Calculated properties

ordered NiGe$_{0.5}$Si$_{0.5}$ (space group Pmc2$_1$, #26)
functional: PBEsol
energy of formation: -0.46 eV per atom

Ga3 Li1 Na2 S3 Se3 (space group P31c, #159)
functional: WC
remark: doubtful: it includes the strain energy of another functional's geometry
energy of formation: -0.81 eV per atom

O5 Ta2 (space group I4/mmm, #139)
functional: PBE
remark: doubtful: it includes the strain energy of another functional's geometry
energy of formation: -2.83 eV per atom
observed: O5 Ta2 (phase not stated): formation enthalpy = -488.8 kcal/mol (298 K, combustion calorimetry)

Pd1 Pt1 Te2 (space group P$\bar{3}$m1, #164)
functional: PBE
energy of formation: -0.23 eV per atom

O8 Ta3 Ti1 (space group P2/m, #10)
functional: MACE-MPA-0 (machine-learned potential)
energy of formation: -2.89 eV per atom

ordered Hf$_{0.5}$Zr$_{0.25}$Ti$_{0.25}$O$_2$ (space group P2, #3)
functional: PBE
energy of formation: -3.40 eV per atom

Ag5 Cu1 Sn2 (space group Pmm2, #25)
functional: PBE+D3(BJ)
remark: doubtful: it includes the strain energy of another functional's geometry
energy of formation: 0.03 eV per atom

O6 Sc1 Sr2 Ta1 (space group P4/mmm, #123)
functional: PBE
energy of formation: -3.15 eV per atom

Cr1 O3 Ti1 (space group R3c, #161)
functional: PBEsol
energy of formation: -2.52 eV per atom

O8 Ta3 W1 (space group Cmmm, #65)
functional: r²SCAN
remark: doubtful: it includes the strain energy of another functional's geometry
energy of formation: -2.61 eV per atom

Pb1 Se2 Zn1 (space group R3m, #160)
functional: LDA
energy of formation: -0.48 eV per atom

In5 N2 P3 (space group Imm2, #44)
functional: PBEsol
energy of formation: -0.03 eV per atom

ordered Sr$_{0.5}$Ca$_{0.5}$Pt$_5$ (space group P6/mmm, #191)
functional: PBE
energy of formation: -0.53 eV per atom

ordered Sn$_{0.125}$Ge$_{0.875}$Te (space group Cm, #8)
functional: r2SCAN+rVV10
energy of formation: -0.05 eV per atom

ordered In$_{0.5}$Ga$_{0.25}$Al$_{0.25}$Sb (space group P3m1, #156)
functional: LDA
remark: doubtful: it includes the strain energy of another functional's geometry
energy of formation: -0.07 eV per atom

ordered Ga$_{0.8}$Al$_{0.2}$P$_{0.2}$As$_{0.8}$ (space group R3m, #160)
functional: PBE
energy of formation: -0.40 eV per atom

Ga2 Ir1 Mn1 (space group P4/mmm, #123)
functional: PET-OMat-S (machine-learned potential)
energy of formation: -0.23 eV per atom

B2 In1 N2 P1 (space group Cm, #8)
functional: r²SCAN
remark: doubtful: it includes the strain energy of another functional's geometry
energy of formation: -0.24 eV per atom

ordered Ga$_{2.5}$Al$_{0.5}$N$_2$As (space group P3m1, #156)
functional: TPSS
remark: doubtful: it includes the strain energy of another functional's geometry
energy of formation: -0.21 eV per atom

ordered FeTa$_{0.5}$Nb$_{0.5}$O$_4$ (space group Imm2, #44)
functional: PBEsol
remark: not the ground state
energy of formation: -2.12 eV per atom

HfTiSbP (space group P3m1), P3m1 order with 25% unlike pairs
functional: SevenNet-l3i5 (machine-learned potential)
energy of formation: -0.97 eV per atom

Ag1 Mo1 (space group Cmmm, #65)
functional: PBE
energy of formation: 0.53 eV per atom

B4 O12 V3 Y1 (space group R32, #155)
functional: PBE+U
energy of formation: -2.91 eV per atom

fluorite RuO$_2$
functional: PBE
remark: doubtful: it includes the strain energy of another functional's geometry
energy of formation: -0.81 eV per atom
observed: RuO2 (P42/mnm): formation enthalpy = -305.1 kJ/mol, or -1.054 eV/atom (298 K, Kubaschewski thermochemical tables)